DFT results

According to PET-OMat-S (machine-learned potential), MnRu2Co (P3m1, #156) has a Voigt–Reuss–Hill shear modulus of 145.8 GPa, a Young's modulus (Voigt–Reuss–Hill average) of 367.2 GPa, an elastic constant C11 of 465.3 GPa, an elastic constant C12 of 160.4 GPa, an elastic constant C13 of 141.2 GPa and an elastic constant C33 of 473.1 GPa. According to PET-OMAD-S (machine-learned potential), ZrTiGe2 (P-6m2) has a Voigt–Reuss–Hill shear modulus of 59.61 GPa, a Young's modulus (Voigt–Reuss–Hill average) of 153.2 GPa, an elastic constant C11 of 171.4 GPa, an elastic constant C12 of 92.19 GPa, an elastic constant C13 of 90.15 GPa and an elastic constant C33 of 180.9 GPa. At the PBEsol level, InB3P4 (P-43m, #215) (remark: doubtful) shows a Voigt–Reuss–Hill shear modulus of 70.89 GPa, a Young's modulus (Voigt–Reuss–Hill average) of 179.0 GPa, an elastic constant C11 of 207.5 GPa, an elastic constant C12 of 84.67 GPa, an elastic constant C44 of 78.01 GPa and a Poisson's ratio (Voigt–Reuss–Hill average) of 0.263. At the EAM (force field) level, FePt4Ni3 (P4mm, #99) shows a Voigt–Reuss–Hill shear modulus of 58.47 GPa, a Young's modulus (Voigt–Reuss–Hill average) of 160.8 GPa, an elastic constant C11 of 283.5 GPa, an elastic constant C12 of 185.2 GPa, an elastic constant C13 of 195.6 GPa and an elastic constant C33 of 226.4 GPa. According to SevenNet-0+D3(BJ) (machine-learned potential), NaYOS (Pmm2, #25) has a Voigt–Reuss–Hill shear modulus of 9.46 GPa, a Young's modulus (Voigt–Reuss–Hill average) of 26.47 GPa, a Poisson's ratio (Voigt–Reuss–Hill average) of 0.400, a longitudinal wave velocity of the polycrystalline aggregate of 4.380 km s⁻¹, a polycrystalline transverse sound velocity of 1.790 km s⁻¹ and a Debye temperature Θ_D from the average sound velocity of 213.7 K. At the PET-MAD-S 1.6 (machine-learned potential) level, KNaTiF6 (F-43m) shows a Voigt–Reuss–Hill shear modulus of 18.83 GPa, a Young's modulus (Voigt–Reuss–Hill average) of 48.50 GPa, an elastic constant C11 of 81.23 GPa, an elastic constant C12 of 16.52 GPa and an elastic constant C44 of 12.90 GPa. At the PET-OMat-S (machine-learned potential) level, AlGa4P3As2 (R3m, #160) shows a Voigt–Reuss–Hill shear modulus of 43.85 GPa, a Young's modulus (Voigt–Reuss–Hill average) of 108.7 GPa, an elastic constant C11 of 135.6 GPa, an elastic constant C12 of 41.18 GPa, an elastic constant C13 of 31.84 GPa and an elastic constant C33 of 145.4 GPa. According to PET-OMAD-S (machine-learned potential), Ta5WN6 (Pmm2, #25) has a Voigt–Reuss–Hill shear modulus of 198.3 GPa, a Young's modulus (Voigt–Reuss–Hill average) of 494.5 GPa, a Poisson's ratio (Voigt–Reuss–Hill average) of 0.247, a longitudinal wave velocity of the polycrystalline aggregate of 6.193 km s⁻¹, a polycrystalline transverse sound velocity of 3.589 km s⁻¹ and a Debye temperature Θ_D from the average sound velocity of 540.8 K. Experiment gives SnO2 (P42/mnm) a shear modulus of 101.8 GPa (single crystal, average of measured elastic constants), a Young's modulus of 262 GPa (single crystal, Voigt-Reuss-Hill average of ultrasonic elastic constants), a C11 of 261.7 GPa (single crystal), a C12 of 177.2 GPa (single crystal) and a C13 of 155.5 GPa (single crystal). At the PBE level, rutile SnO2 shows a Voigt–Reuss–Hill shear modulus of 84.00 GPa, a Young's modulus (Voigt–Reuss–Hill average) of 216.6 GPa, an elastic constant C11 of 208.8 GPa, an elastic constant C12 of 139.7 GPa and an elastic constant C13 of 127.2 GPa. At the rVV10 level, ordered W0.25Mo0.75Se2 (P-6m2, #187) shows a Voigt–Reuss–Hill shear modulus of 31.59 GPa, a Young's modulus (Voigt–Reuss–Hill average) of 78.31 GPa, an elastic constant C11 of 164.8 GPa, an elastic constant C12 of 40.39 GPa and an elastic constant C13 of 14.12 GPa. At the MACE-MPA-0+D3(BJ) (machine-learned potential) level, Ba2YbSbO6 (Fm-3m) shows a Voigt–Reuss–Hill shear modulus of 54.50 GPa, a Young's modulus (Voigt–Reuss–Hill average) of 138.1 GPa, an elastic constant C11 of 199.2 GPa, an elastic constant C12 of 48.60 GPa, an elastic constant C44 of 43.80 GPa and a Poisson's ratio (Voigt–Reuss–Hill average) of 0.267. At the SevenNet-0 (machine-learned potential) level, Fe5Co4Pd (P4/mmm, #123) (remark: doubtful: it relaxed to a cell whose proportions differ from the given one's by over 8%) shows a Voigt–Reuss–Hill shear modulus of 40.18 GPa, a Young's modulus (Voigt–Reuss–Hill average) of 106.8 GPa, an elastic constant C11 of 142.2 GPa, an elastic constant C12 of 57.52 GPa, an elastic constant C13 of 110.3 GPa and an elastic constant C33 of 162.0 GPa. At the Stillinger-Weber (force field) level, Zn8S3Se3Te2 (P3m1, #156) shows a Voigt–Reuss–Hill shear modulus of 35.76 GPa, a Young's modulus (Voigt–Reuss–Hill average) of 94.70 GPa, an elastic constant C11 of 157.5 GPa, an elastic constant C12 of 77.10 GPa, an elastic constant C13 of 56.24 GPa and an elastic constant C33 of 124.2 GPa. According to MACE-MPA-0 (machine-learned potential), In3GaAl2Sb6 (P-4m2) has a Voigt–Reuss–Hill shear modulus of 20.48 GPa, a Young's modulus (Voigt–Reuss–Hill average) of 53.43 GPa, an elastic constant C11 of 79.04 GPa, an elastic constant C12 of 20.02 GPa, an elastic constant C13 of 37.40 GPa and an elastic constant C33 of 62.56 GPa. In experiments on Ga2O3 (C2/m), the shear modulus is 79.9 GPa (single crystal, resonant ultrasound spectroscopy) and the Young's modulus is 228 GPa (β, single crystal). At the GFN1-xTB (tight binding) level, beta-Ga2O3 (C2/m) shows a Voigt–Reuss–Hill shear modulus of 29.38 GPa and a Young's modulus (Voigt–Reuss–Hill average) of 81.42 GPa. At the MACE-MPA-0 (machine-learned potential) level, Cr3MoAs4 (P2/m, #10) (remark: doubtful: it relaxed to a cell whose proportions differ from the given one's by over 8%) shows a Voigt–Reuss–Hill shear modulus of 57.89 GPa and a Young's modulus (Voigt–Reuss–Hill average) of 144.6 GPa. According to SevenNet-0 (machine-learned potential), BaNbMnSb2 (I-4m2, #119) has a Voigt–Reuss–Hill shear modulus of 8.86 GPa, a Young's modulus (Voigt–Reuss–Hill average) of 25.15 GPa, an elastic constant C11 of 67.10 GPa, an elastic constant C12 of 42.11 GPa, an elastic constant C13 of 46.77 GPa and an elastic constant C33 of 61.72 GPa. According to PBE, ordered Hf0.5Zr0.5O2 (P-4m2, #115) (under 20 GPa) has a Voigt–Reuss–Hill shear modulus of 109.5 GPa, a Young's modulus (Voigt–Reuss–Hill average) of 290.1 GPa, an elastic constant C11 of 473.1 GPa, an elastic constant C12 of 298.8 GPa and an elastic constant C13 of 125.5 GPa. At the PET-OMAD-S (machine-learned potential) level, Nb5C2N3 (Immm, #71) shows a Voigt–Reuss–Hill shear modulus of 151.1 GPa and a Young's modulus (Voigt–Reuss–Hill average) of 386.3 GPa. According to PET-OMat-S (machine-learned potential), Li2La2GaSi2 (Cmc21) has a Voigt–Reuss–Hill shear modulus of 38.23 GPa, a Young's modulus (Voigt–Reuss–Hill average) of 93.41 GPa, a Poisson's ratio (Voigt–Reuss–Hill average) of 0.222, a longitudinal wave velocity of the polycrystalline aggregate of 4.842 km s⁻¹, a polycrystalline transverse sound velocity of 2.896 km s⁻¹ and a Debye temperature Θ_D from the average sound velocity of 341.9 K. At the PET-MAD-S 1.6 (machine-learned potential) level, In2AlSb3 (I-4m2, #119) shows a Voigt–Reuss–Hill shear modulus of 22.57 GPa, a Young's modulus (Voigt–Reuss–Hill average) of 58.09 GPa, an elastic constant C11 of 80.54 GPa, an elastic constant C12 of 20.62 GPa, an elastic constant C13 of 35.62 GPa and an elastic constant C33 of 64.27 GPa. At the PBEsol level, Ga3AlAsSb3 (R3m, #160) shows a Voigt–Reuss–Hill shear modulus of 33.01 GPa, a Young's modulus (Voigt–Reuss–Hill average) of 82.83 GPa, an elastic constant C11 of 106.0 GPa, an elastic constant C12 of 34.52 GPa, an elastic constant C13 of 28.21 GPa and an elastic constant C33 of 112.7 GPa. At the SevenNet-0 (machine-learned potential) level, ZrSiC2 (P6_3mc, #186) shows a Voigt–Reuss–Hill shear modulus of 61.59 GPa, a Young's modulus (Voigt–Reuss–Hill average) of 166.1 GPa, an elastic constant C11 of 287.8 GPa, an elastic constant C12 of 141.6 GPa, an elastic constant C13 of 119.0 GPa and an elastic constant C33 of 313.1 GPa. At the SevenNet-0 (machine-learned potential) level, Cd3SSeTe (P3m1, #156) (same cell size and shape as Hg3SSeTe) shows a Voigt–Reuss–Hill shear modulus of 11.88 GPa, a Young's modulus (Voigt–Reuss–Hill average) of 32.00 GPa, an elastic constant C11 of 52.53 GPa, an elastic constant C12 of 26.32 GPa, an elastic constant C13 of 24.48 GPa and an elastic constant C33 of 58.21 GPa. At the MACE-MPA-0+D3(BJ) (machine-learned potential) level, InGaS2 (R3m) shows a Voigt–Reuss–Hill shear modulus of 23.20 GPa, a Young's modulus (Voigt–Reuss–Hill average) of 57.24 GPa, an elastic constant C11 of 82.83 GPa, an elastic constant C12 of 28.06 GPa, an elastic constant C13 of 7.88 GPa and an elastic constant C33 of 73.17 GPa. At the PET-OMat-S (machine-learned potential) level, La6AlPb (P4/mmm, #123) shows a Voigt–Reuss–Hill shear modulus of 17.68 GPa, a Young's modulus (Voigt–Reuss–Hill average) of 45.93 GPa, an elastic constant C11 of 51.20 GPa, an elastic constant C12 of 30.92 GPa, an elastic constant C13 of 31.21 GPa and an elastic constant C33 of 54.35 GPa. According to PET-OMAD-S (machine-learned potential), InGaAlN3 (Cm) has a Voigt–Reuss–Hill shear modulus of 80.08 GPa and a Young's modulus (Voigt–Reuss–Hill average) of 206.9 GPa. According to PET-OMat-S (machine-learned potential), Cu3Au-type MnNi3 has a Voigt–Reuss–Hill shear modulus of 90.45 GPa, a Young's modulus (Voigt–Reuss–Hill average) of 232.0 GPa, an elastic constant C11 of 246.6 GPa, an elastic constant C12 of 143.7 GPa, an elastic constant C44 of 131.9 GPa and a Poisson's ratio (Voigt–Reuss–Hill average) of 0.283. According to MACE-MPA-0 (machine-learned potential), Ba2TiRuO6 (P4/mmm, #123) has a Voigt–Reuss–Hill shear modulus of 76.77 GPa, a Young's modulus (Voigt–Reuss–Hill average) of 198.9 GPa, an elastic constant C11 of 265.9 GPa, an elastic constant C12 of 97.73 GPa, an elastic constant C13 of 120.6 GPa and an elastic constant C33 of 247.3 GPa. At the PET-MAD-S 1.6 (machine-learned potential) level, GaBAsSb (Pmm2) shows a Voigt–Reuss–Hill shear modulus of 54.31 GPa and a Young's modulus (Voigt–Reuss–Hill average) of 132.3 GPa. At the PET-OMat-S (machine-learned potential) level, Ga6PAs5 (P3m1, #156) shows a Voigt–Reuss–Hill shear modulus of 39.64 GPa, a Young's modulus (Voigt–Reuss–Hill average) of 98.06 GPa, an elastic constant C11 of 121.4 GPa, an elastic constant C12 of 36.38 GPa, an elastic constant C13 of 28.47 GPa and an elastic constant C33 of 129.6 GPa. According to MACE-MPA-0 (machine-learned potential), YP (Fm-3m, #225) (same cell size and shape as YAs) has a Voigt–Reuss–Hill shear modulus of 49.93 GPa, a Young's modulus (Voigt–Reuss–Hill average) of 115.9 GPa, an elastic constant C11 of 132.7 GPa, an elastic constant C12 of 18.94 GPa and an elastic constant C44 of 45.75 GPa.